Computed values

Calculations on Zr3Ge(110) (P42/n) with a RuO2(100) (P42/mnm) overlayer with r²SCAN+rVV10 yield a W_sep of 8.78 J m-2, a minimum atom–atom distance between film and substrate of 2.00 Å and a contact potential V_c of 2.02 eV.
Calculations on the junction between ZnTe and MgS on ZnSe0.55Te0.45(001) with HSE06 with spin–orbit coupling yield an E_c(MgS) - E_c(ZnTe) of -0.249 eV, an E_v(ZnTe) - E_v(MgS) of 2.55 eV, a calculated E_g(ZnTe) of 2.02 eV and a calculated E_g(MgS) of 4.32 eV.
Calculations on YTaO4(001) (P2/c) with an YPt2(110) (Fd-3m) overlayer with r²SCAN+rVV10 (remark: this method failed a lab check: work of separation) yield a W_sep of 1.74 J m-2.
Calculations on SrCl2(111) (Fm-3m) contacted by Pt(111) (Fm-3m) with r²SCAN+rVV10 with HSE06 band edges (remark: this method failed a lab check: a barrier's change between two metals on one substrate) yield an electron barrier height of 3.57 eV and a hole barrier height of 3.07 eV.
With r²SCAN+rVV10, we obtain for F-43m BeTe(110) on F-43m Li2AgSb(110) a W_sep of 0.341 J m-2, a minimum atom–atom distance between film and substrate of 2.36 Å and an interfacial dipole energy of 0.179 eV.
With r²SCAN+rVV10, we obtain for MnO(100) (Fm-3m) with a CaS(100) (Fm-3m) overlayer a W_sep of 0.677 J m-2, a minimum atom–atom distance between film and substrate of 2.56 Å and an interfacial dipole energy of 0.00147 eV.
Calculations on Ag3PO4(100) (P-43n) with an Al(100) (Fm-3m) overlayer, fit 4 with r²SCAN+rVV10 yield a minimum atom–atom distance between film and substrate of 1.80 Å and an interfacial dipole energy of -0.816 eV.
Calculations on Ga7Te10(01-12) (R32) contacted by Pt(111) (Fm-3m) with r²SCAN+rVV10 with HSE06 band edges (remark: this method failed a lab check: a barrier's change between two metals on one substrate) yield an electron barrier height of 0.883 eV and a hole barrier height of 0.604 eV.
With r²SCAN+rVV10, we obtain for BP(110) (F-43m) with a GaN(110) (F-43m) overlayer a W_sep of 4.09 J m-2, a minimum atom–atom distance between film and substrate of 1.58 Å and an interfacial dipole energy of -1.39 eV.
Calculations on ZnSe(111)A (F-43m) with a MgBr2(0001) (P-3m1) overlayer, fit 2 with r²SCAN+rVV10 yield a W_sep of 0.262 J m-2, a minimum atom–atom distance between film and substrate of 3.18 Å and an interfacial dipole energy of -0.486 eV.
With r²SCAN+rVV10, we obtain for CaZn2As2(0001) (P-3m1) with an AgYTe2(101) (P-421m) overlayer a W_sep of 0.525 J m-2, a minimum atom–atom distance between film and substrate of 2.64 Å and an interfacial dipole energy of 0.433 eV.
Calculations on rock-salt scandium monoarsenide with r²SCAN+rVV10 yield an average volume per atom of 20.3 Å^3/atom. Measurements on ScAs (Fm-3m) find a volume of 20.39 Å³/atom (diffraction).
With r²SCAN+rVV10 with HSE06 band edges, we obtain for the Ga2O3(100) (C2/m)/ZnF2(101) (P42/mnm) interface an E_v(Ga2O3) - E_v(ZnF2) of 1.55 eV and an E_c(Ga2O3) - E_c(ZnF2) of -0.431 eV.
With HSE06 with spin–orbit coupling, we obtain for the junction between In0.4375Ga0.5625As and In0.625Ga0.375As0.5P0.5 on In0.375Al0.625As(001) an E_c(In0.625Ga0.375As0.5P0.5) - E_c(In0.4375Ga0.5625As) of 0.164 eV, an E_v(In0.4375Ga0.5625As) - E_v(In0.625Ga0.375As0.5P0.5) of 0.209 eV, a calculated E_g(In0.4375Ga0.5625As) of 0.719 eV and a calculated E_g(In0.625Ga0.375As0.5P0.5) of 1.09 eV.
Calculations on ZrTe in bilayer form with r²SCAN+rVV10 yield a normal stiffness per unit area of 66.2 GPa/nm, a tangential stiffness of 39.4 GPa/nm and a vdW gap between facing atomic planes of 2.89 Å.
Calculations on W3ReC4 (space group P-6m2) with r²SCAN yield a formation energy of -0.10 eV atom⁻¹.